## InVO₄-III
SevenNet-0 (machine-learned potential) results
mean atomic volume: 14 Å³ per atom
measured: volume = 13.53 Å³/atom (diffraction)

## hcp Re
DFT-PBE results
mean atomic volume: 15 Å³ per atom
measured: volume = 14.71 Å³/atom (diffraction)

## C15 ZrZn₂
DFT-PBEsol results
mean atomic volume: 16 Å³ per atom
measured: volume = 16.86 Å³/atom (diffraction)

## hexagonal Ba₂Cu₂CS [#187]
PET-MAD-S 1.6 (machine-learned potential) results
mean atomic volume: 21 Å³ per atom

## monoclinic Ir₃Te₅Se [#8], under biaxial strain of +1.6% in the (010) plane
LAK results
mean atomic volume: 25 Å³ per atom

## trigonal YLuAl₂O₆ [#164], under biaxial strain of -1% in the (101̄0) plane
DFT-r2SCAN results
mean atomic volume: 11 Å³ per atom

## monoclinic Ti₂ZrMoC₄ [#12], under biaxial strain of +0.75% in the (001) plane
DFT-r2SCAN results
mean atomic volume: 11 Å³ per atom

## wurtzite GaN, under biaxial strain of +3% in the (0001) plane
DFT-PBEsol results
mean atomic volume: 12 Å³ per atom
measured: unstrained GaN (P63mc): volume = 11.52 Å³/atom (diffraction)

## D03 Fe₃Ga [#225]
MACE-MPA-0 (machine-learned potential) results
mean atomic volume: 12 Å³ per atom
measured: Fe3Ga (Pm-3m): volume = 12.45 Å³/atom (diffraction)

## pyrochlore Ca₂Nb₂O₇
DFT-PBEsol results
mean atomic volume: 13 Å³ per atom
measured: volume = 12.56 Å³/atom (diffraction)

## chalcopyrite MgSiN₂, +1.6% [001] uniaxial strain
DFT-PBEsol results
mean atomic volume: 11 Å³ per atom

## hexagonal Pd₂BiSn [#187]
PET-OMAD-S (machine-learned potential) results
mean atomic volume: 21 Å³ per atom

## 2H-SiGe, +2.4% [112̄0] uniaxial strain
revPBE results
mean atomic volume: 23 Å³ per atom

## orthorhombic HfTiO₄ [#47]
PET-OMAD-S (machine-learned potential) results
mean atomic volume: 11 Å³ per atom

## rhombohedral SnSi₆C₇ [#160], under biaxial strain of +3% in the (0001) plane
PET-OMat-S (machine-learned potential) results
mean atomic volume: 12 Å³ per atom

## monoclinic Sc₂CoRuO₆ [#12]
SevenNet-l3i5 (machine-learned potential) results
mean atomic volume: 12 Å³ per atom

## orthorhombic Mg₃FeB₈ [#65], under biaxial strain of +0.5% in the (001) plane
DFT-r2SCAN results
remark: doubtful
mean atomic volume: 9 Å³ per atom

## PdNiSi2 [P21/m], +0.5% biaxial strain in the (001) plane
DFT-PBEsol results
mean atomic volume: 13 Å³ per atom

## rhombohedral Pd₄Ni₃ [#166]
DFT-PBEsol results
mean atomic volume: 13 Å³ per atom

## monoclinic TiSi₂O₆ [#5], under biaxial strain of -0.75% in the (001) plane
rigid-ion Morse (force field) results
mean atomic volume: 14 Å³ per atom

## orthorhombic MgZn₃O₄ [#38], -2.4% [010] uniaxial strain
DFT-r2SCAN results
mean atomic volume: 12 Å³ per atom

## tausonite (SrTiO₃)
PET-OMat-S (machine-learned potential) results
mean atomic volume: 12 Å³ per atom
measured: volume = 11.91 Å³/atom (diffraction)

## monoclinic ScGa₃O₆ [#8]
GFN1-xTB (tight binding) results
mean atomic volume: 10 Å³ per atom

## tetragonal Fe₂PtPd [#123], under biaxial strain of -1% in the (100) plane
DFT-PBEsol results
mean atomic volume: 13 Å³ per atom

## tetragonal Pb₅STe₄ [#139], under an applied pressure of 0.5 GPa
DFT-PBE results
mean atomic volume: 33 Å³ per atom

## rhombohedral Hf₄ZrN₅ [#166], under biaxial strain of +2% in the (010) plane
AM05 results
mean atomic volume: 12 Å³ per atom

## MgSiO3 [C2/m]
SevenNet-0 (machine-learned potential) results
mean atomic volume: 10 Å³ per atom
measured: MgSiO3 (Pbca): volume = 10.40 Å³/atom (diffraction)

## rutile HfO₂
DFT-PBEsol results
mean atomic volume: 12 Å³ per atom
measured: HfO2 (P21/c): volume = 11.53 Å³/atom (diffraction)

## W3MoS8 [P-6m2], -3% biaxial strain in the (0001) plane
GFN1-xTB (tight binding) results
mean atomic volume: 16 Å³ per atom

## monoclinic Mg₅ZnO₆ [#12]
MACE-MPA-0 (machine-learned potential) results
mean atomic volume: 10 Å³ per atom

## monoclinic TaNbO₅ [#12], -2.4% [010] uniaxial strain
DFT-r2SCAN results
mean atomic volume: 14 Å³ per atom

## rhombohedral Ti₄CrFe₂Ir [#160]
DFT-PBE results
mean atomic volume: 14 Å³ per atom